Simulation summary

We ran PBEsol on Mg2CdZnO4 (P3m1) (+2.4% biaxial strain in the (0001) plane, other dimensions held) and found that its me* is 0.23 m0.

We ran PET-OMat-S+D3(BJ) (machine-learned potential) on monoclinic Cs₂CoSeSF (Cm, no. 8) (ε_[11-20] = -1%, uniaxial) and found that its strain energy is 0.489 meV atom⁻¹ and its uniaxial stress (+ tensile, − compressive) is -0.621 GPa.

When hexagonal hafnium diboride is calculated with SCAN, the volume is 9.8 Å^3/atom. Measurements on it find a volume of 9.90 Å³/atom (diffraction).

When hexagonal Mo₂Co₃Al (P6₃/mmc, no. 194) is calculated with EAM (force field) (remark: without LO-TO splitting), the top zone-centre optical mode is 421 cm^-1.

When RbYbSe2 (P63/mmc) is calculated with r2SCAN, the volume is 29.5 Å^3/atom.

We ran PBEsol on cubic Co₂MgSi (Fm-3m, no. 225) and found that its formation energy is -0.36 eV atom⁻¹.

When β-copper(I) gallium oxide (ε_[001] = -1.6%, uniaxial) is calculated with HSE06, the computed bandgap energy is 1.32 eV. In experiments on unstrained CuGaO2 (Pna21), the band gap is 1.47 eV (powder, diffuse reflectance absorption edge).

When rhombohedral CdPb₄S₄Se (R3m, no. 160) is calculated with PET-OMAD-S (machine-learned potential), the C44 is 33.56 GPa, the Poisson's ratio from the Hill-averaged bulk and shear moduli is 0.328, the longitudinal sound velocity vl (polycrystalline) is 3.333 km s⁻¹, the isotropic aggregate VS is 1.688 km s⁻¹ and the Debye temperature from elastic wave velocities is 192.8 K.